DFT results

## SrLaF$_{5}$ [P4/mmm, #123]
HSE results
unit-cell parameter a: 4.051 angstrom
c lattice constant: 6.209 angstrom
density ρ: 5.240 g/cm³
mean nearest-neighbour distance: 2.495 angstrom
average distance from Sr to its 12 nearest neighbors: 2.761 angstrom

## BaZn$_{2}$Al$_{5}$ [Immm, #71]
r²SCAN results
unit-cell parameter a: 4.264 angstrom
b lattice parameter: 7.347 angstrom
c lattice constant: 10.19 angstrom
density ρ: 4.192 g/cm³
mean nearest-neighbour distance: 2.659 angstrom
average distance from Al to its 2 nearest neighbors: 2.611 angstrom

## C54 titanium disilicide, $\mathrm{Er_{Ti}}$ defect, sublattice concentration 1/12
GGA-PBEsol results
unit-cell parameter a: 4.798 angstrom
b lattice parameter: 8.236 angstrom
c lattice constant: 8.578 angstrom
avg. dopant–NN distance (10 neighbors): 2.751 angstrom
change in cell volume per atom: 2.457 %

## Ag3Al5 [P2/m]
r²SCAN results
unit-cell parameter a: 6.651 angstrom
b lattice parameter: 2.988 angstrom
c lattice constant: 6.945 angstrom

## Ni$_{2}$In$_{3}$ [P$\bar{3}$m1, #164]
r²SCAN results
unit-cell parameter a: 4.377 angstrom
c lattice constant: 5.303 angstrom
experiment: a = 4.387, c = 5.295 Å (diffraction)

## Fe4CoGa2 [R-3m]
r²SCAN results
unit-cell parameter a: 4.098 angstrom
c lattice constant: 17.49 angstrom

## Ca$_{3}$UO$_{6}$ (tricalcium uranate) [R$\bar{3}$, #148], $\mathrm{Cu_{Ca}}$ defect, sublattice concentration 1/12
GGA-PBEsol results
unit-cell parameter a: 9.570 angstrom
c lattice constant: 11.31 angstrom
change in cell volume per atom: -0.741 %

## Pt$_{2}$SSe$_{3}$ [Cm, #8]
r2SCAN+D3(BJ) results
unit-cell parameter a: 12.25 angstrom
b lattice parameter: 3.681 angstrom
c lattice constant: 12.31 angstrom
density ρ: 8.889 g/cm³
mean nearest-neighbour distance: 2.463 angstrom
angle β between the conventional lattice vectors a and c: 117.5 °